Computed values

When Al2Ga5PAs6 (space group No. 160) is calculated with TM, the mean electron effective mass is 0.09 electron masses.

We ran r2SCAN meta-GGA on Cd3ZnTeS3 (space group Pmm2) (remark: doubtful) and found that its hole mass (harmonic mean over directions) is 0.308 m_e.

When InBiSb2Se2Te4 (space group Pm) is calculated with HSE06+D3(BJ), the theoretical smallest direct gap is 0.879 eV.

We ran SCAN+rVV10 on 1T-PtS2 (under an applied pressure of 1.5 GPa) and found that its volume is 17.8 Å³ per atom. As measured, PtS2 (P-3m1) at ambient pressure has a volume of 18.26 Å³/atom (diffraction).

We ran r2SCAN meta-GGA on Ru2MoMg (space group No. 123) and found that its volume is 14.8 Å³ per atom.

We ran HSE06 hybrid DFT on Lu2S2Te (space group No. 71) (lattice parameters set to Sc2S2Te values) and found that its theoretical smallest direct gap is 2.418 eV.

We ran MACE-MPA-0 (machine-learned potential) on NbLa2LiO6 (space group No. 146) and found that its formation energy is -3.15 eV per atom.

When In3Al3P5Sb (space group Cm) is calculated with HSE06 hybrid DFT, the lowest optical phonon at the zone centre (negative if imaginary) is 54.31 cm⁻¹.

We ran DFT (PBEsol) on Mg2CdZnO4 (space group I-42m) (+0.8% biaxial strain in the (001) plane) and found that its energy relative to the unstrained cell is 0.378 meV/atom and its mean in-plane stress, positive in tension is 0.582 GPa.

We ran DFT (PBEsol) on M'-type TaLuO4 and found that its mean electronic relative permittivity is 4.807 and its long-wavelength refractive index (mean over directions) is 2.192. In experiments on it, the electronic permittivity is 4.18 (M'-type fergusonite, P2/a, ceramic, 300 K, infrared reflectivity fit).

When Al2PtTi (space group No. 225) is calculated with PET-OMat-S (machine-learned potential), the lowest optical phonon at the zone centre (negative if imaginary) is 128.9 cm⁻¹.

When Au2HgGeS2Te2 (space group Fmm2) is calculated with DFT (PBEsol), the density of states within about 0.2 eV of the Fermi level is 0.143 states/eV per atom.

We ran DFT (PBEsol) on Al4PdSi (space group No. 141) (remark: without LO-TO splitting) and found that its highest zone-center phonon frequency is 362 cm⁻¹.

We ran MS-PBEl on Ga2VTa (space group No. 38) and found that its formation energy is -0.18 eV per atom.

We ran HSE06 hybrid DFT on BiVO5 (space group No. 15) ((001) biaxial strain, ε_∥ = +1.5%, ε_⊥ = 0) and found that its theoretical band gap is 2.13 eV.

When MgHgZn2Se4 (space group P3m1) is calculated with HSE06 hybrid DFT (remark: doubtful: it includes the strain energy of another functional's geometry), the formation energy is -0.84 eV per atom.

We ran HSE06 hybrid DFT on Cd2SrBa3S6 (space group No. 8) and found that its theoretical smallest direct gap is 3.120 eV.

When GaAlSSe2 (space group Cc) (-4.5% biaxial strain in the (001) plane) is calculated with HSE06 hybrid DFT, the lowest optical phonon at the zone centre (negative if imaginary) is 65.89 cm⁻¹.

When ZnBeS2 (space group No. 31) is calculated with TPSSh, the theoretical band gap is 3.67 eV.

We ran r2SCAN meta-GGA on Sn3Si2 (space group No. 44) (uniaxial ε_[010] = +1%, ε_⊥ = 0) and found that its density of states within about 0.2 eV of the Fermi level is 0.037 states/eV per atom, its energy relative to the unstrained cell is 1.005 meV/atom and its uniaxial stress, positive in tension is 1.115 GPa.

We ran WC on Ag5Sr (space group No. 216) (under an applied pressure of 1 GPa) (remark: doubtful) and found that its density of states within about 0.2 eV of the Fermi level is 0.483 states/eV per atom.

We ran PET-OMat-S (machine-learned potential) on Fe2CoPd (space group Cmmm) and found that its shear modulus (Hill average) is 59.54 GPa, its Young's modulus (Hill average) is 158.2 GPa, its Poisson's ratio (Hill average) is 0.329, its longitudinal speed of sound in a polycrystal is 5.070 km/s, its transverse speed of sound in a polycrystal is 2.560 km/s and its elastic Debye temperature is 366.6 K.

When AlCuIr2 (space group No. 99) is calculated with r²SCAN+rVV10, the formation energy is -0.24 eV per atom.

We ran DFT (PBEsol) on Ba2Mg2Sb2O (space group P63/mmc) and found that its bulk modulus is 44 GPa.

When GaTa3 (space group No. 223) is calculated with AM05, the volume is 16.8 Å³ per atom.

When ZnMg3S3Te (space group No. 6) is calculated with r2SCAN meta-GGA (remark: without LO-TO splitting), the highest zone-center phonon frequency is 342 cm⁻¹.

We ran HSEsol on NiReB2 (space group No. 38) (remark: without LO-TO splitting) and found that its highest zone-center phonon frequency is 714 cm⁻¹.

When Pd4CdSc (space group No. 216) is calculated with MACE-MPA-0 (machine-learned potential), the bulk modulus is 119 GPa.

We ran r²SCAN+D3(BJ) on Pt4HfSe9Te (space group No. 156) (biaxially strained by +2.4% in the (0001) plane) and found that its lowest optical phonon at the zone centre (negative if imaginary) is 17.85 cm⁻¹.

We ran MACE-MPA-0 (machine-learned potential) on Ni2YbSi2 (space group No. 139) (biaxially strained by +0.75% in the (100) plane) (remark: without LO-TO splitting) and found that its highest zone-center phonon frequency is 335 cm⁻¹.

When NbTaRb2S6 (space group No. 44) is calculated with SCAN+rVV10 (remark: doubtful: the cells may differ in a second way, such as a distortion that only some of them made, so their differences needn't come from the stated change), the volume is 26.5 Å³ per atom.

We ran r2SCAN meta-GGA on hexagonal close-packed Al (uniaxial ε_[0001] = +1.6%, ε_⊥ = 0) (remark: without LO-TO splitting) and found that its highest zone-center phonon frequency is 318 cm⁻¹.